Simulation summary

At the HSE06 hybrid DFT level, a (100)-oriented Ti₄NiBi₂ surface [I4/mcm, #140] (10.5 Å film) shows a computed energy band gap of 0.00 eV.
At the rVV10 level, a (010)-oriented SnGe₄Te₅ surface [Cm, #8] (4.2 Å film) shows a computed energy band gap of 0.30 eV.
At the r2SCAN+SOC level, a (110)-oriented Sr₂OsH₆ surface [Fm3̄m, #225] (10.7 Å film) shows a computed energy band gap of 1.87 eV.
At the HISS level, the (10-10) surface of Ti3TaNb2Ru6 [P-3m1] (11.4 Å film) shows a computed energy band gap of 0.00 eV.
According to mBEEF, 2H-gold has a computed energy band gap of 0.00 eV. As measured, Au (Fm-3m) has a band gap of 0 eV (a metal, no gap).
According to HSEsol, an isolated sheet of InSbSTe₂ [Pm, #6] (1 layer) has a computed energy band gap of 0.93 eV.
According to HSE06 hybrid DFT, a (112̄0)-oriented BaGeOsO₆ surface [P312, #149] (10.3 Å film) has a computed energy band gap of 1.97 eV.
At the r2SCAN+SOC level, a (100)-oriented CaCuPtGe₂ surface [I4̄m2, #119] (4.2 Å film) shows a computed energy band gap of 0.00 eV.
At the GGA-PBEsol level, a (001)-oriented MgV₄S₈ surface [F4̄3m, #216] (4.9 Å film) shows a computed energy band gap of 0.00 eV.
At the mBEEF level, a (100)-oriented HfTi₂C surface [Cmmm, #65] (9.2 Å film) shows a computed energy band gap of 0.00 eV.
At the HSE06 hybrid DFT level, a (110)-oriented YGe₃ surface [Cmcm, #63] (11.8 Å film) shows a computed energy band gap of 0.00 eV.
According to HSE06 hybrid DFT, a slab model of the (100) surface of Pt₄In (about 9 Å thick ({310} on the underlying cubic axes)) has a computed energy band gap of 0.00 eV.
According to HSE06+D3(BJ), PtPdS4 [C2/m] has a computed energy band gap of 1.07 eV.
According to HISS, a (100)-oriented Fe₂AlB₂ surface [P4/mbm, #127] (8.3 Å film) has a computed energy band gap of 0.00 eV. In experiments on bulk Fe2AlB2 (Cmmm), the band gap is 0 eV (metallic, no gap).
According to mBEEF, HoTiGe [P4/nmm, #129] has a computed energy band gap of 0.00 eV.
At the r2SCAN meta-GGA level, a (101)-oriented Rh₂NiGa₃ surface [P4/mmm, #123] (11.3 Å film) shows a computed energy band gap of 0.00 eV.